| Crystal | Space group | Case | Functional | Remark | Result | expt. |
|---|---|---|---|---|---|---|
| monoclinic K2PbSTe | P21/m | applied [100]–[010] shear of +2.4% | PBEsol | - | static dielectric constant ε_0 10.1 | - |
| trigonal V2SiMoC4 | P3m1 | - | RPA@r²SCAN | - | enthalpy of formation 0.23 eV per atom | - |
| trigonal CaTlO6Cl | P312 | - | GAM | - | mean atomic volume 13.2 Å³/atom | - |
| cubic magnesium telluride (MgTe) | F-43m | applied [001]–[110] shear of +2.25% | r²SCAN50 | - | calculated electronic band gap 5.45 eV | unstrained MgTe (zincblende, F-43m): band gap 3.4 eV (direct, low temperature) |
| rhombohedral Sc2ZnGeO6 | R3 | applied [11-20]–[1-100] shear of +3.6% | r²SCAN | - | static dielectric constant ε_0 18.1 | - |
| AuIn2Pd2Sb | R-3m | - | LDA | - | electronic DOS in a window of about ±0.2 eV centered on the Fermi energy 0.484 states/eV per atom | - |
| monoclinic ordered Cd0.5Hg0.5Se0.75Te0.25 | Pm | - | r²SCAN | - | mean atomic volume 30.7 Å³/atom | - |
| monoclinic Pt2GeO6 | C2/m | - | rVV10 | - | mean atomic volume 12.0 Å³/atom | - |
| tetragonal gallium phosphate (GaPO4) | I-4 | +1.5% uniaxial deformation along [110] | HSE06 | - | calculated electronic band gap 6.85 eV | unstrained GaPO4 (P3121): band gap 7.1 eV |
| tetragonal ordered Rb2Sr2As0.5P0.5Bi | I4mm | - | TM | - | mean atomic volume 42.0 Å³/atom | - |
| monoclinic Li3SbSe3S | Cm | - | HSE06 | - | mean atomic volume 24.4 Å³/atom | - |
| In2Al2NAs3 | Cm | - | r²SCAN+D3(BJ)+SOC | - | mean atomic volume 21.3 Å³/atom | - |
| trigonal KRhSe2 | P-3m1 | - | PBEsol | without LO-TO splitting | highest-frequency Γ mode without LO–TO splitting 240 cm⁻¹ | - |
| tetragonal ZrOTe | P4/nmm | - | HSE06 | - | calculated E_g^dir 1.629 eV | - |
| rhombohedral GePTe3 | R-3 | (0001)-plane biaxial strain: +3%, cell clamped out of plane | rVV10 | - | average nearest-neighbour interatomic distance 2.626 Å; minimum first-shell coordination distance d_min of Te 2.668 Å; longest Te–neighbour distance in the first coordination sphere 2.697 Å | - |
| trigonal ordered In0.25Al0.75Sb0.5P0.5 | P3m1 | - | rMS-RPBEl | - | CBM effective mass 0.14 mₑ | - |
| rhombohedral ordered In0.5Ga0.5N | R3m | +2% biaxial strain parallel to (0001) | PBEsol | - | mean atomic volume 13.8 Å³/atom | - |
| monoclinic AgPbAlTe3 | Cm | - | PBEsol+U | - | mean atomic volume 33.2 Å³/atom | - |
| monoclinic ordered HgS0.25Te0.5Se0.25 | Cm | - | r²SCAN0 | doubtful: it includes the strain energy of another functional's geometry | mixing enthalpy with respect to Cm Hg4SSe3 and Cm Hg4STe3 6.366 meV per atom | - |
| cubic CsRbHfCl6 | F-43m | - | PBEsol | - | mean atomic volume 29.8 Å³/atom | - |
| TiW2 | P-3m1 | - | r²SCAN | - | ρ(300 K) 15.7 μΩ·cm | - |
| YAgTeSe | Cmm2 | - | r²SCAN | doubtful | static dielectric constant ε_0 18.5 | - |
| orthorhombic hafnium disulfide (HfS2) | Pca21 | - | r²SCAN | - | calculated E_g^dir 1.769 eV | - |
| rhombohedral NaFeO3 | R-3 | - | r²SCAN | - | enthalpy of formation -1.50 eV per atom | - |
| rhombohedral CaNiF6 | R-3 | +3% uniaxial deformation along [1-100] | r²SCAN | without LO-TO splitting | highest-frequency Γ mode without LO–TO splitting 643 cm⁻¹ | - |
| tetragonal Ag5Cu4 | I4/mmm | - | MACE-MPA-0 (machine-learned potential) | - | Hill-averaged shear modulus G_H 25.67 GPa; Young's modulus (Voigt–Reuss–Hill average) 70.85 GPa; elastic stiffness c11 129.6 GPa; elastic stiffness c12 66.83 GPa; elastic stiffness c13 96.37 GPa; elastic stiffness c33 108.7 GPa | - |
| monoclinic ordered PbS0.4Se0.2Te0.4 | C2/m | - | HSE06 | - | calculated electronic band gap 0.94 eV | - |
| trigonal PdAuCuSn2 | P3m1 | - | r²SCAN | - | ρλ along the c-axis 19.49 10⁻¹⁶ Ω m² | - |
| rhombohedral ordered GaP0.8Sb0.2 | R3m | at p = 4.5 GPa | SG4 | without LO-TO splitting | highest-frequency Γ mode without LO–TO splitting 394 cm⁻¹ | - |
| In4NP3 | R3m | +3% biaxial strain in the (0001) plane | GFN1-xTB (tight binding) | - | E_strain 15.24 meV per atom; average of the two in-plane principal stresses (tension taken as positive) 3.280 GPa | - |
| MgLiCuSnS4 | I-4 | - | rev-vdW-DF2 | - | mean atomic volume 21.9 Å³/atom | - |
| orthorhombic ordered GdCoSi0.5Ge2.5 | Amm2 | - | HISS | - | mean atomic volume 16.9 Å³/atom | - |